DFT results

PBEsol+D3 run on ordered Sb2Se0.5Te2.5 in Cm, at 3 gigapascals finished: V/N = 28.3 Å³/atom
GFN1-xTB (tight binding) run on alpha-Ti, -1% isotropic strain within the (0001) plane finished: V/N = 18.0 Å³/atom; vs experiment: unstrained Ti (P63/mmc): volume = 17.66 Å³/atom (diffraction)
PW91 run on AlN, +1% isotropic strain within the (10-10) plane finished: V/N = 10.8 Å³/atom; vs experiment: unstrained AlN (P63mc): volume = 10.43 Å³/atom (diffraction)
GFN1-xTB (tight binding) run on GaB3As4 in Imm2, at 3 GPa (remark: doubtful: it relaxed to a cell whose proportions differ from the given one's by over 8%) finished: V/N = 17.4 Å³/atom
PBE run on AgRbSe in I4/mmm finished: V/N = 42.4 Å³/atom
PBEsol run on ordered Hf0.875Zr0.125N in P-6m2, -2% isotropic strain within the (10-10) plane finished: V/N = 11.1 Å³/atom
WC run on CuAu-ordered InCuSe2, +2% isotropic strain within the (001) plane finished: V/N = 24.4 Å³/atom; vs experiment: unstrained InCuSe2 (I-42d): volume = 24.26 Å³/atom (diffraction)
r2SCAN+D3(BJ)-ATM run on Al2BiLaO6 in R32, +2% isotropic strain within the (0001) plane finished: V/N = 11.1 Å³/atom